First-principles data

compound; symmetry; case; functional; remark; result; observed
Br2 I1 In1; P6₃/mmc, #194; same cell size and shape as GaBr₂I; PBEsol; -; calculated E_gap 0.31 eV; -
Al2 S1 Te2; Imm2, #44; -; HISS; -; minimum optical phonon frequency ω_min at the Γ point (imaginary modes negative) 80.10 cm^-1; -
KMnSe2; I-4m2; -; PET-OMat-S (machine-learned potential); without LO-TO splitting; highest phonon wavenumber at q = 0 (without LO–TO splitting) 245 cm^-1; -
YHgNS; R-3m; -; LDA; doubtful: the gap is so narrow that the bands may be crossed or inverted; calculated min. direct gap 0.130 eV; -
O3 Ti1; R3̄c, #167; same cell size and shape as IrO₃; HSE06; -; total magnetic moment per atom 0.50 μ_B/atom; -
Mg1 Se2 Sn1; P6₃mc, #186; -; r2SCAN+rVV10; -; enthalpy of formation -0.84 eV per atom; -
fergusonite LaNbO₄; C2/c, #15; -; r²SCAN; doubtful; enthalpy of formation -3.46 eV per atom; -
SrCa5P3At3; Cm; at 1.5 GPa; r²SCAN; -; "unit cell dimension a 7.489 angstrom; lattice parameter b 12.97 angstrom; unit-cell edge length c 7.945 angstrom; density ρ 4.582 g/cc; average nearest-neighbor distance ⟨d_NN⟩ 2.978 angstrom; shortest center-to-vertex distance in the P coordination polyhedron 2.822 angstrom"; -
Al1 V2; Cmcm, #63; -; PET-OMat-S (machine-learned potential); -; enthalpy of formation -0.15 eV per atom; -
RhAg; P-3m1; on the lattice of RhPd; r²SCAN; -; "near-Fermi-level density of states (DOS, window half-width ≈ 0.2 eV) 0.989 states/eV per atom; average Fermi velocity 3.711 10⁵ m/s; direction-averaged ω_p 6.208 eV; Drude ħω_p (ab-plane component) 6.544 eV; c-axis Drude plasma frequency 5.472 eV; (ρλ)_avg over directions 7.968 10⁻¹⁶ Ω m²"; -
BeO; P42/mnm; -; HSE06; -; "unit cell dimension a 4.597 angstrom; unit-cell edge length c 2.678 angstrom; density ρ 2.935 g/cc; average nearest-neighbor distance ⟨d_NN⟩ 1.612 angstrom; average nearest-neighbor distance around O (CN = 4) 1.639 angstrom"; a = 4.75, c = 2.74 Å (β), density = 2.69 g/cm³ (β, tetragonal, theoretical density, high-temperature phase)
Ag2 O6 P1 V1; C2/m, #12; (010) biaxial strain, ε = -1%; PBEsol; -; V/N 12.0 Å³/atom; unstrained Ag2 O6 P1 V1 (C2/m): volume = 12.33 Å³/atom (diffraction)